Sn(SCN)2 (P-1): calculated and measured properties

Band gap: calculated: rVV10 2.35 eV; HISS 3.48 eV; LDA 2.26 eV; optB88-vdW 2.38 eV; mBJ 3.09 eV; DD-r2SCANH 3.73 eV; DD-r2SCANH+SOC 3.80 eV; LAK 2.72 eV; rev-vdW-DF2 2.35 eV; r2SCAN+rVV10 2.61 eV; HLE16 3.04 eV; r2SCAN 2.62 eV; MGGAC 2.88 eV; HSE06 3.16 eV | measured: 3.37 eV (optical gap, powder, diffuse reflectance)
Volume: calculated: r2SCAN+rVV10 19.49 Å³/atom; rVV10 19.63 Å³/atom; rev-vdW-DF2 19.45 Å³/atom | measured: 19.85 Å³/atom (diffraction)